First-principles data

| formula | space group | case | theory | remark | result | measured |
|---|---|---|---|---|---|---|
| tetragonal YVO4 | #125 | - | HSE06 | - | computed electronic band gap 3.74 eV | YVO4 (zircon, I41/amd): band gap 3.8 eV (single crystal, optical absorption and reflectance) |
| hexagonal Na3Ca3P2Sb | #189 | cell parameters taken from Na3Sr3P2Sb | HSE06 | - | computed Eg (direct) 1.084 eV | - |
| orthorhombic CsLi2Cl3 | #71 | - | GW (G₀W₀@r2SCAN) | - | computed electronic band gap 8.22 eV | - |
| orthorhombic Sr2CuO3 | #71 | biaxial ε∥ = +2.4%, (001) plane | PBEsol | - | density of states within about 0.2 eV of the Fermi energy 0.113 states/eV per atom; strain energy 8.998 meV atom⁻¹; average in-plane stress (tensile positive) 4.021 GPa | - |
| hexagonal GeC | #186 | cell parameters taken from SiC | N12 | - | computed Eg (direct) 4.088 eV | - |
| rhombohedral In2Al3Sb5 | #160 | - | r2SCAN | without LO-TO splitting | highest Γ-point phonon frequency 324 cm^-1 | - |
| ZnO | F-43m | -1.6% biaxial strain in the (110) plane | MACE-MPA-0 (machine-learned potential) | - | atomic volume 12.2 Å³/atom | unstrained ZnO (P63mc): volume 11.90 Å³/atom (293 K, diffraction) |
| half-Heusler TiPdGe | - | - | PBEsol | - | hole conductivity effective mass (directional harmonic mean) 0.836 m₀; Hill-averaged shear modulus GH 54.70 GPa; polycrystalline Young's modulus (Hill) 146.3 GPa; elastic stiffness coefficient c11 193.5 GPa; elastic stiffness coefficient c12 127.7 GPa | - |
| orthorhombic MgZnSe2 | #26 | - | r2SCAN | - | hole conductivity effective mass (directional harmonic mean) 0.457 m₀ | - |
| tetragonal TaNi2Cu | #139 | - | HSE06 | - | density of states within about 0.2 eV of the Fermi energy 0.364 states/eV per atom; Fermi velocity averaged over the Fermi surface 2.566 10⁵ m/s | - |
| wolframite-type InVO4 | P2/c | +3% biaxial strain in the (001) plane | BEEF-vdW | - | computed Eg (direct) 1.533 eV | - |
| cubic In3GaBi4 | #215 | - | HSE06 | - | computed electronic band gap 0.00 eV | - |